DFT results

TaPt3 (space group Fm-3m), on the lattice of TaCu3 / PBEsol+SOC / calculated band gap 0.00 eV
CuV3O8 (space group C2/m), -0.5% biaxial strain in the (010) plane / HSE06 (remark: doubtful) / calculated band gap 2.31 eV
Mn4 Ni5 Pt1 (space group C2/m, No. 12) / PBEsol+DMFT / calculated band gap 0.00 eV
Ag1 I6 Ta1 (space group C2/m, No. 12) / HSE06+D3 / calculated band gap 0.94 eV
Se7 Ta2 Te1 Ti2 (space group Pm, No. 6), biaxially strained by -3% in the (001) plane / rMS-RPBEl / calculated band gap 0.00 eV
Sc2CuAgO4 (space group P-6m2) / evGW0@r2SCAN / calculated band gap 3.18 eV
C4H5NO4S (space group P-1, No. 2), biaxially strained by -1% in the (100) plane / HISS / calculated band gap 5.40 eV
hafnium disulfide (HfS2) (space group R-3m, No. 166) / LDA / calculated band gap 0.74 eV; vs observed: HfS2 (1T layered, P-3m1): band gap 2.0 eV
Ge3 Mn1 Ru4 (space group I4/mmm, No. 139) / HSE06 / calculated band gap 0.00 eV
Rb2TiWN4 (space group I-4), on the lattice of K2TiWN4 / r²SCAN / calculated band gap 2.18 eV
Be2CuScTe4 (space group I-42m), on the lattice of Be2CuGaTe4 / LDA / calculated band gap 1.13 eV
CrFeRhGe (space group F-43m) / r²SCAN / calculated band gap 0.00 eV
Al2 Pb1 Rb2 Sn1 (space group P4mm, No. 99), under +6.75% shear between [110] and [001] / r²SCAN / calculated band gap 0.00 eV
sodium oxide (Na2O) (space group Pnma, No. 62) / HSE06 / calculated band gap 3.52 eV
Ge1 Mn3 (space group Pm-3m, No. 221) / PBEsol+SOC / calculated band gap 0.00 eV; vs observed: Ge1 Mn3 (phase not stated): band gap 0 eV (a metal, no gap)
tungsten diphosphide (WP2) (space group Cmc2_1, No. 36) / LAK / calculated band gap 0.00 eV; vs observed: band gap 0 eV (a metal, no gap)
Co1 Fe1 Si1 (space group P6_3/mmc, No. 194) / TPSS / calculated band gap 0.00 eV
manganese tetraboride (MnB4) (space group Immm, No. 71), biaxially strained by +2.4% in the (100) plane / v2-sregTM / calculated band gap 0.00 eV
S1 Se3 Sn3 Te2 (space group P3m1, No. 156), ordering with P3m1 symmetry, 12% of pairs unlike / mTASK / calculated band gap 0.00 eV
Al4 Zr5 (space group P6_3/mcm, No. 193) / r²SCAN / calculated band gap 0.00 eV
Ag1 Al1 Mg2 Te4 (space group I-42m, No. 121) / evGW@r2SCAN / calculated band gap 3.30 eV
C5H4N2O3Se2 (space group P-1, No. 2), at 6 GPa / revPBE0 / calculated band gap 3.28 eV
In2NSb (space group P3m1) / HSE06 / calculated band gap 0.00 eV
Ba1 Ga4 O7 (space group Pmn2_1, No. 31), biaxially strained by +0.5% in the (001) plane / PBEsol / calculated band gap 2.78 eV